Computed values

## ZrCuGa2 [P4/nmm], on the lattice of ZrCuSi2
PBEsol results
density of states within about 0.2 eV of the Fermi level: 0.514 states/eV per atom

## NiZrGe2 [Pmn21]
LDA results
volume: 15 Å³ per atom

## Na5H7Se4O18 [P-1], -1.2% (010) biaxial strain
r²SCAN results
calculated band gap: 4.2 eV

## IrO2 [P42/mnm]
optB88-vdW results
volume: 11 Å³ per atom
measured: volume 10.68 Å³/atom (diffraction)

## VNb2HfC4 [R3m]
r²SCAN results
energy of formation: -0.8 eV per atom

## V3MnLi2O8 [R3m], uniaxial [0001] strain of -1%
revTPSS results
hole mass (harmonic mean over directions): 2.159 m_e
largest spin moment on one atom: 4.199 μB

## WTiO5 [Pmn21], +0.5% (001) biaxial strain
PET-OMAD-S (machine-learned potential) results
volume: 13 Å³ per atom

## LiRh2Sn [Fm-3m]
PBEsol results
density of states within about 0.2 eV of the Fermi level: 0.305 states/eV per atom
mean Fermi velocity: 7.272 10⁵ m/s
Drude plasma energy (mean over directions): 5.674 eV
resistivity times mean free path, ρλ (mean over directions): 12.03 10⁻¹⁶ Ω m²

## Zr2CoNaCl11 [C2/m]
PBEsol results
remark: doubtful: it includes the strain energy of another functional's geometry
energy of formation: -1.5 eV per atom

## PdZrSi2 [Pmn21]
PBEsol results
volume: 15 Å³ per atom

## AuTe2I [Pmma], +1.5% (010) biaxial strain
r²SCAN results
energy relative to the unstrained cell: 2.494 meV/atom
mean in-plane stress, positive in tension: 0.834 GPa

## BaMnGe2O7 [Cmcm]
r²SCAN results
net moment: 0.0 μB per atom